Calculations on Sb3Zr5 (P63/mcm, No. 193) with r2SCAN yield a net spin moment of 0.2 μB/atom.

Calculations on 1T-CCl2Lu2 with r²SCAN+rVV10 yield a theoretical offset of the lowest direct gap above the band gap Eg in a free-standing single layer of 0.14 eV, an IP of the freestanding monolayer of 5.85 eV, a ΔE_vac across an isolated layer of 0.00 eV, a theoretical band gap shift of the free-standing single layer relative to the bulk of 0.08 eV and a total magnetic moment per area of an isolated single layer of 0 μB per nm².

With r²SCAN+rVV10, we obtain for Br5KPd2 (Fdd2, No. 43) a formation energy of -0.8 eV/atom.

Calculations on Cs2HfF6 (P-62m) with HSEsol yield a net spin moment of 0.0 μB/atom.

With r2SCAN, we obtain for Cl6CrLiMn (P312, No. 149) a formation energy of -1.7 eV/atom.

Calculations on BrPd2S3 (C2/m, No. 12) with HSE06 yield a theoretical lowest direct bandgap of 1.47 eV.

Calculations on Fe8Rh3Al (Pmmm) with r2SCAN yield a net spin moment of 2.0 μB/atom.

Calculations on CoCuO2 delafossite with r²SCAN+U yield a K0 of 205 GPa.

Calculations on AgFHg4O4 (C2/c, No. 15) with r²SCAN+rVV10 yield an atomic volume of 16 A^3/atom.

Calculations on Al3F13K2Tl2 (P2/m, No. 10) with r²SCAN+rVV10 yield an atomic volume of 14 A^3/atom.

With PBE, we obtain for Li2Ti2O5 (lithium dititanate) (Ccc2, No. 37) a volumetric mass density of 2.46 g/cm^3, a decomposition energy ΔEd (compound minus competing phases) of 25 meV/atom and a crystal binding energy relative to isolated atoms of 6.03 eV/atom. In the lab, Li2Ti2O5 (cubic) shows a density of 3.5 g/cm³.

Calculations on Cl3KTi (C2/m, No. 12) with r²SCAN+U+rVV10 yield a theoretical lowest direct bandgap of 2.19 eV.

Calculations on Bi2ILaO4 (P4mm, No. 99) with HSE06 yield a theoretical bandgap energy of 2.4 eV.

With r²SCAN+rVV10, we obtain for KAgCl2 (R-3m) a net spin moment of 0.0 μB/atom.

With HSE06, we obtain for Ag2BaGeS4 (I-42m) a formation energy of -0.9 eV/atom.

Calculations on CsPd2AuS4 (Cmmm) with r²SCAN+rVV10 yield a formation energy of -0.5 eV/atom.

Calculations on N5Ta3Zr7 (Amm2, No. 38) with r2SCAN yield a net spin moment of 0.0 μB/atom.

Calculations on Be3Cr2F12 (R-3, No. 148) with r²SCAN+U+rVV10 yield an atomic volume of 10 A^3/atom.

With r²SCAN+rVV10, we obtain for AuCsSe3U (Cmcm, No. 63) an atomic volume of 30 A^3/atom.

Calculations on Cs3PaSe4 (Pnma) (no spin) with r²SCAN+rVV10 yield an atomic volume of 42 A^3/atom.

With HSE06, we obtain for orthorhombic BiSbSe3 (Pnma, No. 62) a theoretical lowest direct bandgap of 1.47 eV.

With HSE06, we obtain for zincblende manganese monoselenide an atomic volume of 26 A^3/atom. When it is measured, the volume is 24.64 Å³/atom (diffraction).

Calculations on AsRbSSe (Cm, No. 8) with rev-vdW-DF2 yield a formation energy of -0.6 eV/atom.

Calculations on Au2HgSe2 (C2/c, No. 15) with r²SCAN+rVV10 yield an O2 uptake by weight in the first reaction step of 3.5 %.